Simulation summary

compound & symmetry & case & method & remark & result & experiment \\
\hline
MgCuAl2 & Cmcm & (001) surface, 3.6 Å film & DFT-LDA & doubtful: it includes the strain energy of another functional's geometry & surface energy 1.76 J/m2 & - \\
gamma-Ge₃N₄ & Fd-3m & substitutional indium impurity at the germanium site (4-fold site), 8.33% In doping & DFT (PBEsol) & doubtful: the moment doesn't fit the electron count, so bands are partly filled on this k-mesh & net spin moment of the cell 0.828 μB; largest spin moment on one atom 0.081 μB & - \\
SnF2 & Fm-3m & (111) surface, 10.0 Å film & HSE06@PBE & - & calculated smallest direct gap 4.315 eV & - \\
As₄B₅P₄Sc₃ & Pm & - & r2SCAN meta-GGA & - & density of states within about 0.4 eV of the Fermi level 0.285 states/eV per atom & - \\
Hf3Ge3N8 & Imm2 & neutral Ge-on-Hf antisite (4-fold site), 28-atom cell & HSE06@PBE & - & calculated widest gap near the Fermi level 1.433 eV; calculated gap between filled and empty levels 1.433 eV & - \\
O₃W & P4/nmm & - & r2SCAN meta-GGA & - & calculated widest gap near the Fermi level 0.937 eV; calculated gap between filled and empty levels 0.937 eV & O3W (P21/c): band gap = 2.8 eV (n-type) \\
N₂TiZr & P4/mmm & - & r2SCAN meta-GGA & - & lattice constant a 3.139 Å; lattice constant c 4.434 Å; density 6.352 g/cm³; mean distance to the nearest neighbour 2.217 Å; shortest distance between two atoms 2.217 Å & - \\
AlInN₆Sc₄ & C2/m & - & MACE-MPA-0 (machine-learned potential) & - & formation energy -1.41 eV/atom & - \\
MnP-type PdSi & Pnma & - & DFT (PBE) & - & density of states within about 0.2 eV of the Fermi level 0.277 states/eV per atom & - \\
face-centered tetragonal In & - & - & PW91 & - & density of states within about 0.2 eV of the Fermi level 0.459 states/eV per atom; mean Fermi velocity 14.27 10⁵ m/s & - \\
Na4MgTe2Br2 & I4/mmm & - & PET-MAD-S 1.6 (machine-learned potential) & - & elastic constant C44 14.90 GPa; highest zone-centre vibration of the computed cell 282.4 cm⁻¹ & - \\
Cd2Zn2TeSe3 & Fmm2 & - & PBE+D3 & - & hole mass (harmonic mean over directions) 0.154 m_e & - \\
(0001) delta-Al₃Ni₂ surface & - & film 14.8 angstroms in thickness & DFT (PBE) & - & mean distance to the nearest neighbour 2.440 Å; distance between the film's outermost nuclei 13.18 Å; shortest distance between two atoms 2.432 Å & - \\
Al₂InN₅Sc₂ & Cm & - & r2SCAN+D3(BJ) & doubtful: it includes the strain energy of another functional's geometry & formation energy -1.38 eV/atom & - \\
(001) S surface & Pm-3m & film 5.1 angstroms in thickness & DFT (PBE) & - & density of states within about 0.2 eV of the Fermi level 0.757 states/eV per atom & - \\
(11-20) AlAsInP surface & R3m & film 10.3 angstroms in thickness & HSE06@PBE & - & ionization energy 5.52 eV & - \\
In2O3 & Pbcn & - & DFT (PBE) & - & mean electron effective mass 0.12 m_e & In2O3 (Ia-3): electron mass = 0.3 m_e (crystalline) \\
Sb2Se2Te & - & As substituting for Te in a sheet, 1 in 7 & DFT (PBE) & - & substitution energy 0.98 eV & - \\
Zr2GeSiO8 & I-4 & - & DFT (PBEsol) & doubtful & hole mass (harmonic mean over directions) 1.488 m_e & - \\
MoO₆W & Pm & - & rev-vdW-DF2 & - & calculated band gap 1.36 eV & - \\
Hg₂La & P6/mmm & substitutional strontium impurity at the lanthanum site, biaxial ε∥ = -3% on (0001), doping level 1/12 & DFT (PBE) & - & substitution energy -0.03 eV & - \\
CaO₆PbTi₂ & I-42m & - & DFT (PBE) & - & volume 12.0 Å³/atom & - \\
Cd₂HgS₂Se & P3m1 & - & DFT (PBE) & - & volume 27.5 Å³/atom & - \\
HfSi & - & (10-10) slab, about 13 Å thick, with platinum in place of the outermost silicon & DFT (PBE) & - & work function 4.18 eV & - \\
S₂W & P6₃/mmc & 2D sheet, 1-layer slab & DFT-LDA & - & electron affinity 3.66 eV & S2W (R3m): electron affinity = 3.62 eV (film, 1 layer, inverse photoemission with UPS) \\
BaS & I4/mmm & substitutional antimony impurity at the sulfur site, biaxial ε∥ = +1% on (001), 6.25% Sb & HSE06 hybrid DFT & - & calculated widest gap near the Fermi level 0.996 eV; calculated gap between filled and empty levels 0.640 eV; net spin moment of the cell 1 μB; largest spin moment on one atom 0.328 μB & undoped BaS (rock salt, Fm-3m): band gap = 3.78 eV (indirect) \\
(10-11) AgAl surface & R-3m & film 10.2 angstroms in thickness & DFT-LDA & doubtful: it includes the strain energy of another functional's geometry & surface energy 1.11 J/m2 & - \\
AgLiNa₂O₂ & C2/c & - & PBEsol+D3 & - & hole mass (harmonic mean over directions) 2.011 m_e; shear modulus (Hill average) 15.34 GPa; Young's modulus (Hill average) 42.01 GPa; highest zone-centre vibration of the computed cell 548.3 cm⁻¹; Poisson's ratio (Hill average) 0.369; longitudinal speed of sound in a polycrystal 4.430 km/s & - \\
C₂CrTi & R-3m & - & DFT (PBEsol) & - & lattice constant a 2.933 Å; lattice constant c 14.44 Å & - \\
(001) Co₂Cu surface & P2/m & film 18.5 angstroms in thickness & DFT (PBE) & - & density of states within about 0.2 eV of the Fermi level 1.071 states/eV per atom; spin polarisation near the Fermi level -69.22 %; largest spin moment on one atom 1.777 μB & - \\
Cd₄S₃Se & P3m1 & neutral sulfur on the selenium site, 32-atom supercell & DFT (PBEsol) & - & calculated widest gap near the Fermi level 0.774 eV; calculated gap between filled and empty levels 0.774 eV & - \\
Fe & Fm-3m & - & DFT-LDA & doubtful & volume 9.7 Å³/atom & volume = 11.58 Å³/atom (diffraction) \\